Simulation summary

compound & symmetry & system & functional & remark & result & measured \\
\hline
rhombohedral In₅N₄P & R3m & - & PET-OMat-S (machine-learned potential) & without LO-TO splitting & highest zone-center phonon frequency 534 cm-1 & - \\
Mg4ZnO5 & Immm & - & DFT (LDA) & - & mean electron effective mass 0.34 m_e & - \\
Heusler InNi₂Mg & - & - & DFT-r2SCAN & doubtful: two programs disagree under PBEsol & electron-phonon coupling constant λ 0.254 & - \\
rhombohedral Ge₃Si₂ & R3̄m & +4.5% biaxial strain in the (0001) plane, other dimensions held & PET-OMAD-S (machine-learned potential) & without LO-TO splitting & highest zone-center phonon frequency 415 cm-1 & - \\
PdCuZn2 & Pmmn & - & r²SCAN+SOC & - & volume 13.3 Å³/atom & - \\
orthorhombic Cd₄ZnSSe₄ & Imm2 & - & DFT-PBEsol & - & lowest optical phonon at the zone centre (negative if imaginary) 34.03 cm⁻¹ & - \\
orthorhombic InYS₃ & Pnma & - & DFT-r2SCAN & - & density 4.502 g/cm³; mean distance to the nearest neighbour 2.601 Å; lattice constant a 7.061 Å; lattice constant b 9.672 Å; lattice constant c 6.479 Å; mean distance from the S site to its first shell of neighbours 2.667 Å & - \\
zinc-blende GaN & - & -1% biaxial strain in the (110) plane & Stillinger-Weber (force field) & - & volume 11.3 Å³/atom & unstrained GaN (P63mc): volume 11.52 Å³/atom (diffraction) \\
tetragonal Cu₂BeGeSe₄ & I4̄2m & - & DFT-HSE06 & - & calculated band gap 0.74 eV & - \\
rhombohedral SnCu₂Cl₆ & R3 & +3% biaxial strain in the (0001) plane, other dimensions held & r²SCAN+D3(BJ) & - & calculated smallest direct gap 0.928 eV & - \\
tetragonal Nb₂TiN & P4/nmm & - & HSE12s & - & calculated band gap 0.00 eV & - \\
Ti3MoCN3 & R3m & - & DFT-r2SCAN & - & formation energy -1.40 eV/atom & - \\
tetragonal Hg₃CdSe₄ & I4̄2m & - & HISS & - & volume 28.7 Å³/atom & - \\
rhombohedral TlK₂AsCl₆ & R3 & - & DFT-HSE06 & doubtful: the cell may not be fully relaxed & lattice constant c 19.43 Å; shortest distance from As to its first shell of neighbours 2.501 Å; longest distance from As to its first shell of neighbours 2.514 Å & - \\
cubic Ga₂PtRu & Fm3̄m & - & vdW-DF-C09 & - & density of states within about 0.2 eV of the Fermi level 0.427 states/eV per atom & - \\
In5GaP5Sb & Pmm2 & - & TASK & - & calculated band gap 1.02 eV & - \\